compound  space group  system  method  remark  result  observed
rhombohedral Ni2PbPtO6  R3  neutral nickel monovacancy (VNi) (site 2 of 2), 40 atoms per supercell, pure elements as reference  r2SCAN  -  formation energy 2.78 eV  -
trigonal RaCd2P2  P-3m1  -  r2SCAN  -  cell volume per atom 26.8 Å3/atom  -
orthorhombic SrZrSb2O8  Cmmm  -  r2SCAN  -  bulk modulus B0 169 GPa  -
orthorhombic Cu2CdGeSe4  Fmm2  -  BEEF-vdW  -  computed energy gap 0.00 eV  Cu2CdGeSe4 (α, stannite type, I-42m): band gap 1.2 eV
rhombohedral Ta2Nb4MoC7  R-3m  -  MACE-MPA-0 (machine-learned potential)  -  formation enthalpy -0.47 eV atom⁻¹  -
tetragonal La2CoZnBi  P4/mmm  neutral zinc on the bismuth site (ZnBi), 30 atoms per supercell, pure elements as reference  PBEsol  -  formation energy 2.06 eV  -
triclinic Y6Ge2Se3S  P-1  neutral yttrium monovacancy (VY) (next to 1 Ge, 2 S and 3 Se), cell size N_atoms = 36  OFR2  -  density of electronic states g(E) within roughly 0.4 eV on either side of the Fermi level 0.233 states/eV per atom  -
Ag2GaBS4  I-4  (100) surface, 13.7 Å film  r2SCAN+rVV10  -  surface energy 0.89 J/m²  -
(11-20)-oriented hexagonal MoRuGe surface  P-6m2  film 10.5 angstroms in thickness  PBEsol+DMFT  -  largest paramagnetic-state d-shell local moment at long times 0.207 μB; max. d-shell μ_inst 1.831 μB; mass enhancement m*/m 1.154  -
orthorhombic LaY3As4  Cmmm  neutral lanthanum on the yttrium site (LaY) (site 1 of 2), 32 atoms per supercell, pure elements as reference  LDA  doubtful: it includes the strain energy of another functional's geometry  formation energy 0.18 eV  -
Zn2Cr3GaSe8  R-3m  neutral Zn vacancy, 28-atom cell  TM  not the ground state; doubtful: the moment doesn't fit the electron count, so bands are partly filled on this k-mesh  net spin magnetisation per cell 16.41 μB; maximum spin magnetic moment on a single atom 2.946 μB  -
cubic HfZr3Mn4Rh4Ge4  P-43m  -  SevenNet-l3i5 (machine-learned potential)  -  formation enthalpy -0.50 eV atom⁻¹  -
RbBeCl3  C2/m  K substituting for Rb, 1 in 6  r2SCAN+D4  -  substitutional energy 0.13 eV  -
half-Heusler HfIrAs  F-43m  -  r2SCAN  -  VRH shear modulus G 65.56 GPa; modulus of elasticity (Hill average) 175.2 GPa; single-crystal elastic constant C11 248.2 GPa; single-crystal elastic constant C12 142.7 GPa; single-crystal elastic constant C44 75.81 GPa; Voigt-Reuss-Hill Poisson ratio ν_VRH 0.336  -
Pt4Cu3Al3  P3m1  neutral Pt vacancy (next to 4 Al and 4 Cu), 30-atom cell, from the pure elements  PBEsol  -  formation energy 1.90 eV  -
(110)-oriented monoclinic IrBi2 surface  C2/m  film 7.8 angstroms in thickness  vdW-DF  doubtful: it includes the strain energy of another functional's geometry  surface energy 0.83 J/m²  -
monoclinic MgWO4  -  scandium dopant on a magnesium site (ScMg), on 1 of 4 sublattice sites  vdW-DF-cx  -  net spin magnetisation per cell 1 μB; maximum spin magnetic moment on a single atom 0.328 μB  -
La3Fe5O12  Ia-3d  Ba substituting for La, 1 in 12  HSE06  -  computed largest eigenvalue gap in the neighborhood of the Fermi level 2.474 eV; net spin magnetisation per cell 99 μB; maximum spin magnetic moment on a single atom 4.229 μB  -
β-V2O5  P21/m  -  r2SCAN+D3(BJ)  -  a-axis lattice constant 6.268 Å; cell length b 3.535 Å; unit cell dimension c 7.088 Å  a = 7.114 Å (beta, monoclinic high-pressure polymorph, powder, crystal structure data from earlier work, on the paper's own axes)
rhombohedral CsCa2O6I  R3  -  PBEsol  -  average electron effective mass 0.70 m0  -
rhombohedral ZrCoSiGe  R3m  -  LDA (VWN)  -  density of electronic states g(E) within roughly 0.4 eV on either side of the Fermi level 0.566 states/eV per atom  -
InGa4NAs4  R3m  (11-20) surface, 3.9 Å film  PET-MAD-S 1.6 (machine-learned potential)  -  surface energy 0.51 J/m²  -
orthorhombic In2SeS  Pmn2_1  atomically thin sheet, 1 monolayer  r2SCAN+D3(BJ)  -  computed direct gap Eg,dir 2.212 eV  -
tetragonal MgPd14In  P4/mmm  neutral palladium monovacancy (VPd) (site 4 of 5), 32 atoms per supercell, pure elements as reference  r2SCAN+SOC  doubtful: it includes the strain energy of another functional's geometry  formation energy 1.05 eV  -
cubic Ti6PtSn  Pm-3  gold dopant on a platinum site (AuPt), on 1 of 4 sublattice sites  BEEF-vdW  -  density of electronic states g(E) within roughly 0.4 eV on either side of the Fermi level 1.215 states/eV per atom  -
(001)-oriented monoclinic V2Pd5 surface  C2/c  film 10.5 angstroms in thickness  HSE06  -  net spin moment 0.71 μB per atom  -
Ti3In2  -  thin (10-11)-oriented layer, parent-cubic {411} orientation, thickness of about 8 Å, with replacement of the outermost indium by cadmium  r2SCAN  -  net spin moment 0.73 μB per atom  -
orthorhombic Hf2Pt2AlSb  Fdd2  -  HSE06  -  computed largest eigenvalue gap in the neighborhood of the Fermi level 1.349 eV; computed energy gap between occupied and unoccupied states 1.349 eV  -
(001)-oriented monoclinic Ag4Cu3 surface  C2/m  film 7.5 angstroms in thickness  vdW-DF-cx  doubtful  density of electronic states g(E) within roughly 0.2 eV on either side of the Fermi level 0.304 states/eV per atom  -
(10-11)-oriented rhombohedral Ir3Rh3Pt surface  R-3  film 11.2 angstroms in thickness  BEEF-vdW  doubtful: it includes the strain energy of another functional's geometry  surface energy 2.49 J/m²  -
monoclinic BiTe2  C2/m  neutral tellurium monovacancy (VTe) (site 1 of 4), 36-atom host supercell, Te-rich regime  rVV10  doubtful  formation energy 1.14 eV  -
(311)-oriented cubic Pt3Al surface  -  film 5.8 angstroms in thickness  r2SCAN  -  density of electronic states g(E) within roughly 0.2 eV on either side of the Fermi level 0.618 states/eV per atom  -